Simulation summary

Ag3Zn4Al4 (space group No. 2) by PET-OMAD-S (machine-learned potential) -> volume 15.5 Å³/atom
Fe6Sn (space group No. 12) by DFT (r2SCAN) -> volume 12.9 Å³/atom
Ba8N4BrClI2 (space group P2/m) by DFT (r2SCAN) -> volume 30.2 Å³/atom
NiCu2Al2 (space group Cm) by MACE-MPA-0 (machine-learned potential) -> volume 12.5 Å³/atom
TiPtGa (space group No. 194) by PET-MAD-S 1.6 (machine-learned potential) -> volume 15.2 Å³/atom
W5Ag (space group No. 65) by SevenNet-l3i5 (machine-learned potential) -> volume 16.4 Å³/atom
La2ScZn (space group No. 99) by SevenNet-l3i5 (machine-learned potential) -> volume 28.4 Å³/atom
TaNbNi2Al4 (space group Cm) by DFT-PBEsol -> volume 14.4 Å³/atom
ZrGa2Al3 (space group No. 15) by DFT (r2SCAN) -> volume 16.9 Å³/atom
SrHN (space group No. 107) by DFT-PBEsol -> volume 13.9 Å³/atom
tau-MnAl (space group P4/mmm) by DFT-PBEsol -> volume 12.7 Å³/atom
LaNi4Ga6 (space group No. 187) by SevenNet-0 (machine-learned potential) -> volume 15.4 Å³/atom
FeAuSb4 (space group No. 14) by DFT (r2SCAN) -> volume 22.6 Å³/atom
Zr4CS (space group No. 10) by SevenNet-l3i5 (machine-learned potential) -> volume 18.9 Å³/atom
CsBrF6 (space group No. 166) by PET-MAD-S 1.6 (machine-learned potential) -> volume 18.5 Å³/atom; vs experiment: CsBrF6 (R-3): volume 17.48 Å³/atom (diffraction)
LiLuS2 (space group No. 141) by hybrid DFT (HSE06) -> volume 19.5 Å³/atom